PBE+D3(BJ) run on kesterite-type CZTSe, +1.2% biaxial strain in the (001) plane finished: theoretical band gap Eg = 0.00 eV; vs measured: unstrained Cu2ZnSnSe4 (I-4): band gap = 1.0 eV